First-principles data

With r2SCAN shifted to the HSE06 gap, we obtain for matlockite-type SrClF a long-wavelength limit of the optical refractive index n_∞ of 1.67, an electronic part of the relative permittivity (ε_el) of 2.78, a refractive index n (λ = 589 nm) of 1.68, a static electronic birefringence of 0.015, a birefringence at a wavelength of 589 nm of 0.016 and a ν_d of 61. When SrClF (P4/nmm) is measured, the refractive index is 1.627 (tetragonal, at 589 nm, along c) and the electronic permittivity is 2.71 (in the basal plane).

Calculations on Hf3Al2 (P42/mnm) with r2SCAN meta-GGA yield a Bader partial charge averaged over Hf sites of 0.76 e and a Bader partial charge averaged over Al sites of -1.14 e.

With r2SCAN meta-GGA, we obtain for Zr2SnSb3 (P-4m2) a real part ε_1 of the complex permittivity for 633 nm light of 14 and an ε_2 at 633 nm of 22.

With r2SCAN meta-GGA, we obtain for YAgZnAl (F-43m) a ħω_p of 5.80 eV, a r.m.s. Fermi speed of 9.57 ×10⁵ m/s and an interconnect figure of merit ρλ of 14.0 ×10⁻¹⁶ Ω m².